Measurements on NiWO4 (monoclinic wolframite, P2/c) find a bulk modulus of 137 GPa (powder, high-pressure synchrotron XRD). At the r2SCAN level, NiWO4 (P2_1/c, monoclinic) shows a bulk modulus K of 190 GPa.
At the r²SCAN+rVV10 level, ordered GaSb0.75As0.25 (R3m, rhombohedral) shows a bulk modulus K of 59 GPa.
According to r²SCAN+rVV10, In2TeSe2 (I4_1md, tetragonal) has a bulk modulus K of 18 GPa.
At the r²SCAN+U level, BaCo(PO4)F (P2_12_12_1, orthorhombic) shows a bulk modulus K of 77 GPa.